An atomically thin sheet of TaS2 was studied in MACE-MPA-0 (machine-learned potential) (remark: without LO-TO splitting), where its top zone-centre optical mode equals 355 cm^-1. Within CHGNet 0.3.0 (machine-learned potential), cubic Li3Bi (+1.2% (001) biaxial strain) (remark: without LO-TO splitting) is found to have a top zone-centre optical mode of 273 cm^-1. Within GGA-PBE, MgS (F-43m, no. 216) (remark: without LO-TO splitting) is found to have a top zone-centre optical mode of 325 cm^-1. As measured, MgS (Fm-3m) has a highest zone-centre phonon of 240 cm⁻¹ (infrared spectroscopy). Within SevenNet-l3i5 (machine-learned potential), CaHfO2F2 (R3m) (remark: without LO-TO splitting) is found to have a top zone-centre optical mode of 656 cm^-1. Within GGA-PBEsol, AlCu (P4/mmm, no. 123) (-2.25% [110] uniaxial strain) (remark: without LO-TO splitting) is found to have a top zone-centre optical mode of 268 cm^-1. InCu3O2 (R-3m) was studied in PW91 (remark: without LO-TO splitting), where its top zone-centre optical mode equals 584 cm^-1. Within SevenNet-l3i5 (machine-learned potential), LaLuAl2O6 (I-42m, no. 121) (remark: without LO-TO splitting) is found to have a top zone-centre optical mode of 726 cm^-1. HfW2VSi4 (Pm, no. 6) was studied in PET-OMat-S (machine-learned potential) (remark: without LO-TO splitting), where its top zone-centre optical mode equals 444 cm^-1. RuPt (P4/mmm, no. 123) (-1.6% (001) biaxial strain) was studied in r²SCAN (remark: without LO-TO splitting), where its top zone-centre optical mode equals 209 cm^-1. β-quartz GeO2 (P6222) was studied in rigid-ion Morse (force field) (remark: without LO-TO splitting), where its top zone-centre optical mode equals 1048 cm^-1. When GeO2 (rutile-type, P42/mnm) is measured, the highest zone-centre phonon is 873 cm⁻¹ (300 K, micro-Raman spectroscopy). ZnSe (P63mc) (on the lattice of ZnS) was studied in GGA-PBE (remark: without LO-TO splitting), where its top zone-centre optical mode equals 264 cm^-1. Measurements on unstrained ZnSe (zinc blende, F-43m) find a highest zone-centre phonon of 205 cm⁻¹ (powder, 300 K, Raman scattering). 3R-MoS2 (+1.5% (0001) biaxial strain) was studied in MACE-MPA-0+D3(BJ) (machine-learned potential) (remark: without LO-TO splitting), where its top zone-centre optical mode equals 474 cm^-1. When unstrained MoS2 (P63/mmc) is measured, the highest zone-centre phonon is 470 cm⁻¹ (300 K, infrared reflectivity). Within r²SCAN, CaTiO2Se (Pmm2, no. 25) (remark: without LO-TO splitting) is found to have a top zone-centre optical mode of 698 cm^-1. CdZnS2 (P3m1, no. 156) was studied in PET-OMAD-S (machine-learned potential) (remark: without LO-TO splitting), where its top zone-centre optical mode equals 322 cm^-1. Within TPSS, B2 ScRu (at p = 16 GPa) (remark: without LO-TO splitting) is found to have a top zone-centre optical mode of 258 cm^-1. NiMo (Pm-3m, no. 221) (fixed NiFe cell) was studied in MACE-MPA-0 (machine-learned potential) (remark: without LO-TO splitting), where its top zone-centre optical mode equals 221 cm^-1. Within MACE-MPA-0 (machine-learned potential), a sheet of Ge2P2Te (-2.4% biaxial strain in its plane) (remark: without LO-TO splitting) is found to have a top zone-centre optical mode of 343 cm^-1. Within r²SCAN, CuIn2 (P-3m1, no. 164) (at p = 4 GPa) (remark: without LO-TO splitting) is found to have a top zone-centre optical mode of 193 cm^-1. Within PET-OMAD-S (machine-learned potential), HgBiS2 (P3m1, no. 156) (remark: without LO-TO splitting) is found to have a top zone-centre optical mode of 277 cm^-1. ilmenite-type LiTaO3 was studied in LDA (remark: without LO-TO splitting), where its top zone-centre optical mode equals 798 cm^-1. γ-MoC (at p = 9 GPa) was studied in GGA-PBE (remark: without LO-TO splitting), where its top zone-centre optical mode equals 615 cm^-1. Within PET-OMat-S (machine-learned potential), Hg2PCl (R3m, no. 160) (remark: without LO-TO splitting) is found to have a top zone-centre optical mode of 287 cm^-1. Within GGA-PBE, HfSiO4 (Cmmm, no. 65) (fixed TiSiO4 cell) (remark: without LO-TO splitting) is found to have a top zone-centre optical mode of 955 cm^-1. In the lab, unstrained HfSiO4 (I41/amd) shows a highest zone-centre phonon of 1018 cm⁻¹ (Raman spectroscopy). NiAs-type PtSn (P63/mmc, no. 194) (uniaxially strained by -3% along [11-20], zero transverse strain) was studied in MACE-MPA-0 (machine-learned potential) (remark: without LO-TO splitting), where its top zone-centre optical mode equals 170 cm^-1.